DFT results

[GW (G₀W₀@r2SCAN)] La4PdO7 in C2/m: computed E_g (direct) = 2.60 eV, quasiparticle renormalization factor Z at the VBM = 0.74, quasiparticle residue at the bottom of the conduction band = 0.76, computed E_g^SOC = 2.09 eV, computed smallest direct gap including spin–orbit coupling (SOC) = 2.58 eV
[HSE06] SrCaNF in R3m: computed E_g (direct) = 2.79 eV, computed E_g^SOC = 2.73 eV
[HSE06] Mo(SO4)2 in P-1: computed E_g (direct) = 2.04 eV
[HSE06] TlAsBr3 in C2/m: computed E_g (direct) = 2.77 eV, computed E_g^SOC = 2.58 eV, computed smallest direct gap including spin–orbit coupling (SOC) = 2.70 eV
[HSE06] C9H10O4 in P-1: computed E_g (direct) = 4.15 eV, computed E_g^SOC = 4.15 eV
[r2SCAN+rVV10] Rb3AuI2 in Immm: computed E_g (direct) = 3.73 eV, computed E_g^SOC = 3.64 eV
[HSE06] half-Heusler TmNiSb (remark: 4f levels left out): computed E_g (direct) = 1.52 eV, computed E_g^SOC = 0.39 eV, computed smallest direct gap including spin–orbit coupling (SOC) = 1.45 eV [measured: band gap 0.26 eV (polycrystal, 97% dense, Arrhenius fit of the intrinsic resistivity above 750 K)]
[HSE06] CaLaAlO4 in I4mm: computed E_g (direct) = 4.93 eV, computed E_g^SOC = 4.48 eV
[HSE06] ZnIn2TeS3 in P2/m: computed E_g (direct) = 1.65 eV, computed E_g^SOC = 1.53 eV, computed smallest direct gap including spin–orbit coupling (SOC) = 1.53 eV
[r2SCAN] CeThTiN4 in Cmcm: computed E_g (direct) = 0.43 eV, computed E_g^SOC = 0.34 eV
[HSE06] In2GaPuI6 in R3: computed E_g (direct) = 2.03 eV
[HSE06] CsBr4Cl in I41/amd: computed E_g (direct) = 2.37 eV, computed E_g^SOC = 2.33 eV
[HSE06] SrMnF6 in R-3m: computed E_g (direct) = 5.26 eV
[HSE06] Na2ZnHf2Se6 in C2/m: computed E_g (direct) = 2.20 eV, computed E_g^SOC = 1.59 eV, computed smallest direct gap including spin–orbit coupling (SOC) = 2.18 eV
[HSE06] K2Np3VO12 in C2/m: computed E_g (direct) = 2.67 eV
[HSE06] C10S2Cl6 in Pc: computed E_g (direct) = 2.73 eV, computed E_g^SOC = 2.73 eV